DFT results

revPBE+D3 gives rhombohedral bismuth a volume of 33.8 Å³/atom. Experiment gives Bi (R-3m) a volume of 35.38 Å³/atom (diffraction). revPBE+D3 predicts that chalcocyanite (copper(II) sulfate) has a volume of 11.7 Å³/atom. Experimentally, it has a volume of 11.36 Å³/atom (diffraction). r²SCAN+D4 predicts that SmScO3 (Pnma) has a volume of 12.6 Å³/atom. Experiment gives SmScO3 (Pnma) a volume of 12.70 Å³/atom (diffraction). optB88-vdW predicts that AgIO3 (Pca21) has a volume of 15.6 Å³/atom. As measured, AgIO3 (Pca21) has a volume of 15.94 Å³/atom (diffraction). vdW-DF-cx gives thenardite-type cadmium orthosilicate a volume of 12.5 Å³/atom. BLYP gives rubidium titanyl arsenate (Pna2₁) a volume of 16.0 Å³/atom. As measured, it has a volume of 14.89 Å³/atom (295 K, diffraction). PET-OMATPES (a learned potential that was trained on r²SCAN), at its own relaxed structure and not DFT's gives Heusler Mn2VAl (Fm-3m) a volume of 13.9 Å³/atom. OFR2 predicts that 2H-WSe2 (P63/mmc) has a volume of 20.9 Å³/atom. In the lab, it shows a volume of 20.15 Å³/atom (diffraction). optB88-vdW gives K₃GdF₆ (P2₁/c) a volume of 18.9 Å³/atom. r²SCAN0 predicts that potassium fluoride (Fm3̄m) has a volume of 18.6 Å³/atom. Experiment gives KF (Fm-3m) a volume of 19.11 Å³/atom (diffraction). DFT-PBEsol predicts that tetragonal WSi2 (I4/mmm) has a volume of 13.4 Å³/atom. In experiments on it, the volume is 13.48 Å³/atom (diffraction). BLYP predicts that KEuPSe₄ (P2₁/m) has a volume of 33.4 Å³/atom. Experiment gives it a volume of 29.30 Å³/atom (173 K, diffraction). PBE+D3 gives EuCdGeSe₄ (Ama2) a volume of 26.3 Å³/atom. r²SCAN+D3 gives CrB-type niobium monoboride a volume of 11.3 Å³/atom. Experimentally, it has a volume of 11.39 Å³/atom (diffraction). LAK gives KInS₂ (C2/c) a volume of 28.6 Å³/atom. Experimentally, it has a volume of 27.91 Å³/atom (diffraction). DFT-r2SCAN predicts that Zn4Si2O7(OH)2·H2O (Imm2) has a volume of 11.5 Å³/atom. Experiment gives Zn4Si2O7(OH)2·H2O (Imm2) a volume of 11.48 Å³/atom (diffraction). DFT (LDA) gives TbPO4 (I41/amd) a volume of 11.7 Å³/atom. Measurements on it find a volume of 12.18 Å³/atom (diffraction). r²SCAN+D4 predicts that bcc tantalum has a volume of 18.0 Å³/atom. When Ta (Im-3m) is measured, the volume is 18.06 Å³/atom (diffraction). HSEsol predicts that Li₂In₂SiSe₆ (Cc) has a volume of 24.9 Å³/atom. As measured, it has a volume of 25.07 Å³/atom (296 K, diffraction). PET-OMATPES (a learned potential that was trained on r²SCAN), at its own relaxed structure and not DFT's gives LaPO4 (P21/c) a volume of 12.8 Å³/atom. Measurements on LaPO4 (P21/c) find a volume of 12.79 Å³/atom (diffraction). DFT-r2SCAN predicts that BeAl2O4 (Pnma) has a volume of 8.1 Å³/atom. As measured, it has a volume of 8.16 Å³/atom (diffraction). DFT-PBEsol gives chromium(III) oxychloride (Pmmn) a volume of 16.4 Å³/atom. r²SCAN+D4 predicts that Na₂SrGeS₄ (R3c) has a volume of 23.1 Å³/atom. Measurements on it find a volume of 23.15 Å³/atom (296 K, diffraction). revPBE gives orthorhombic lanthanum scandate (Pnma) a volume of 13.8 Å³/atom. In the lab, it shows a volume of 13.31 Å³/atom (diffraction).